Calculated properties

Calculations on Al8Cd15HgAg8S32 (space group I-4) with r²SCANh yield a theoretical energy gap of 2.38 eV. Calculations on BiSe2 (bismuth selenide) (space group C2/m) with r²SCAN+D4 yield an energy cost of exfoliation per unit area (ΔE_exf) of 21.7 meV/Å^2 and an exfoliation energy without dispersion correction of 10.0 meV/Å^2. With r²SCAN, we obtain for TiDyO3Cl (space group C2/m) an incompressibility of 103 GPa. Calculations on SnGeO4 (space group Cmmm) with G0W0 from r²SCAN, before the exciton yield a theoretical Eg (G0W0, no excitonic correction) of 3.50 eV. Calculations on a (10-14)-oriented Y2CS surface (space group R-3m) with r²SCAN+rVV10 yield a surface formation energy of 1.07 J/m^2. With the study of a defect (r²SCAN+rVV10, against HSE06's band edges), we obtain for In incorporated on the Se sublattice (In_Se) in Te3SeO8 (space group P-1) a defect formation energy E_f (EF at midgap, most favorable chemical potentials) of 2.36 eV. Calculations on AgCdGaTe3 (silver cadmium gallium telluride) (space group Cm) with r²SCAN yield an E_form of -0.39 eV per atom. With PBEsol, we obtain for SrRh3Sb2 (strontium rhodium antimonide) (space group C2/m) a density of 8.98 g/cm3, a signed distance to the hull of all other phases (positive above) of -4 meV/atom and a density of states at the Fermi energy of 0.52 per eV per atom. Calculations on intermetallic Zr2Mo3Co (space group P6_3/mmc) with r²SCAN yield a largest atomic magnetic moment of 1.55 μB, a net magnetization of 0.00 T, a Fermi-level spin polarization magnitude of 0.00 % and an energy by which FM order is favored over the best competing order of -42 meV per magnetic atom. Calculations on Fe8AsO32P7 (space group P1) with r²SCAN+U yield a largest atomic magnetic moment of 3.86 μB, a net magnetization of 0.00 T and an energy by which FM order is favored over the best competing order of -16 meV per magnetic atom. Calculations on TlNb6Te8 (thallium niobium telluride) (space group P-3) with r²SCAN+rVV10 yield an incompressibility of 73 GPa. With a Pourbaix diagram (r²SCAN, with tabulated energies of ions and oxides), we obtain for TaV3C (tantalum vanadium carbide) (space group Pnma) (pH: 7) a ΔG_pbx (pH 7, 1.23 V) of 7.11 eV per atom, an atomic fraction lost to dissolution or gas evolution at pH 7 and 1.23 V (excluding O and H) of 60 % and a PBR based on oxygen-containing solid products (pH 7, 1.23 V) of 1.9. With GW (G0W0 from r²SCAN), we obtain for Li4CdO3 (lithium cadmium oxide) (space group R-3m) (start: r²SCAN) a theoretical energy gap of 4.85 eV. Calculations on a (101)-oriented surface of MoIn3Al8Sb12 (molybdenum indium aluminum antimonide) (space group P1) with r²SCAN yield a surface formation energy of 0.56 J/m^2. With HSE06, we obtain for Dy2CN3Cl (space group Cmmm) (remark: 4f levels left out) a theoretical energy gap of 2.87 eV. With r²SCAN, we obtain for a (101)-oriented surface of Mg4Zn11BeS16 (magnesium zinc beryllium sulfide) (space group I-42m) a surface formation energy of 0.58 J/m^2. Calculations on intermetallic Gd2Hg (space group I4/mmm) with r²SCAN+rVV10 yield a largest atomic magnetic moment of 7.47 μB, a net magnetization of 2.24 T, a Fermi-level spin polarization magnitude of 16 % and an energy by which FM order is favored over the best competing order of 42 meV per magnetic atom. With PET-MAD, on structures that it relaxed and DFT didn't, we obtain for a (31-1)-oriented surface of Zr2Nb2C3 (zirconium niobium carbide) (space group C2/m) (remark: on (31−1), O nearest to Nb and Zr, H to Zr) a H2O dissociation barrier from the adsorbed state, with energies and relaxed structures from a machine-learned interatomic potential of 0.25 eV and a MLIP transition-state energy for H2O dissociation on MLIP-relaxed structures of -0.65 eV. With r²SCAN, we obtain for alpha-V2Zn3O8 a density of 4.91 g/cm3, a signed distance to the hull of all other phases (positive above) of 0 meV/atom and an E_coh of 4.96 eV per atom. In the lab, it shows a density of 5000 kg/m³. With r²SCAN, we obtain for a (201)-oriented surface of Nd4Cu2O7 (neodymium copper oxide) (space group C2/m) a surface formation energy of 0.92 J/m^2. Calculations on LiCa7V8O16 (space group C2/m) with HSE06 yield a density of 4.39 g/cm3 and a signed distance to the hull of all other phases (positive above) of 22 meV/atom. With the study of doping limits (r²SCAN, against HSE06's band edges), we obtain for AsPO5 (space group P2_12_12_1) an E_pin(p-type) − E_VBM of 1.22 eV. Calculations on Mg4TiN4 (magnesium titanium nitride) (space group Cmcm) with HSE06 yield a theoretical minimum direct band gap of 3.12 eV. Calculations on Sc4AsTe3 (space group P6_3/mmc) with r²SCAN+rVV10, harmonic yield a r2SCAN frequency of the lowest optical mode at Γ (negative values denote imaginary frequencies) of 41 cm-1, a max. phonon frequency at q = 0 (r2SCAN, without NAC) of 251 cm-1, a lowest cell-doubling phonon frequency (r2SCAN, negative if imaginary) of 22 cm-1, a largest imaginary phonon frequency (r2SCAN, given as negative, 0 if none) of 0 cm-1, a maximum phonon frequency (r2SCAN) of 251 cm-1 and a first moment of the normalized r2SCAN phonon density of states of 159 cm-1.